DFT results

Calculations on MgTiRhGa intermetallic (F-43m) with DFT-LDA yield an E_f of -0.56 eV atom⁻¹.
Calculations on Mo3Ni intermetallic (Pm-3n) with HSE yield a volume per atom of 14.1 Å³/atom.
With GGA-PBEsol, we obtain for the calcium aluminum oxide Ca3AlO (Pm-3m) a frequency of the lowest Γ-point optical mode (negative values denote imaginary frequencies) of 147.6 cm-1.
With r2SCAN+SOC, we obtain for ScZrBi intermetallic (I4/mmm) a near-Fermi-level density of states (DOS, window half-width ≈ 0.2 eV) of 1.004 states/eV per atom.
Calculations on the gold magnesium zinc arsenide Au2MgZnAs2 (P-4m2) with PET-OMat-S (machine-learned potential) (remark: doubtful: it relaxed to a cell whose proportions differ from the given one's by over 8%) yield a frequency of the lowest Γ-point optical mode (negative values denote imaginary frequencies) of -54.94 cm-1.
Calculations on SnSi5 (I-4m2) (+1.2% uniaxial strain along [110]) with r²SCAN yield a frequency of the lowest Γ-point optical mode (negative values denote imaginary frequencies) of 92.60 cm-1, a κ_l,avg (300 K) of 48.23 W m-1 K-1, a 300 K lattice thermal conductivity (LTC) transverse to the c axis of 56.88 W m-1 K-1 and a κ_l,avg (300 K, no isotope scattering) of 52.80 W m-1 K-1.
With PET-OMat-S (machine-learned potential), we obtain for AuAlSiSe4 (I-4) a bulk modulus of 35 GPa.
Calculations on BaAuInGa2 intermetallic (Imm2) (using the BaZnInGa2 cell parameters) with DFT-LDA yield a near-Fermi-level density of states (DOS, window half-width ≈ 0.2 eV) of 0.389 states/eV per atom.
With HSE, we obtain for CdB2TiO6 (R-3) a c13 of 94.66 GPa, a c33 of 166.7 GPa, a c44 of 45.61 GPa, a Poisson's ratio (Voigt–Reuss–Hill average) of 0.305, a polycrystalline longitudinal elastic wave velocity v_l of 7.269 km/s and a shear sound speed (polycrystalline) of 3.850 km/s.
Calculations on Ti3SiC (Pm-3m) (using the Ti3GaC cell parameters) with r²SCAN yield a frequency of the lowest Γ-point optical mode (negative values denote imaginary frequencies) of 90.42 cm-1.
With HSE, we obtain for HfTiRuZn intermetallic (I4/mmm) a c33 of 206.1 GPa, a c44 of 85.08 GPa, a Poisson's ratio (Voigt–Reuss–Hill average) of 0.277, a polycrystalline longitudinal elastic wave velocity v_l of 5.220 km/s, a shear sound speed (polycrystalline) of 2.901 km/s and a Debye temperature Θ_D from the average sound velocity of 380.1 K.
With MS0, we obtain for epsilon-InSe (under an applied pressure of 2 GPa) a calculated bandgap of 0.79 eV. As measured, InSe (P-6m2) at ambient pressure has a band gap of 1.31 eV (4 K, near-band-edge photoluminescence peak).
With Tersoff (force field), we obtain for β-cristobalite SiO2 (I-42d) (+4.5% biaxial (110) strain at constant perpendicular cell length) a ΔE vs. the undeformed cell of 34.15 meV per atom and a ⟨σ_∥⟩ (tension positive) of 7.212 GPa.
With DFT-LDA, we obtain for Pb2Te3 (R-3m) a frequency of the lowest Γ-point optical mode (negative values denote imaginary frequencies) of 49.79 cm-1.
Calculations on Ba2InAuAs2 (P-6m2) with HSE yield a volume per atom of 29.7 Å³/atom.
Calculations on In3Ga2As4Sb (R3m) (biaxially strained by +2% in the (0001) plane) with HSE yield a calculated bandgap of 0.00 eV.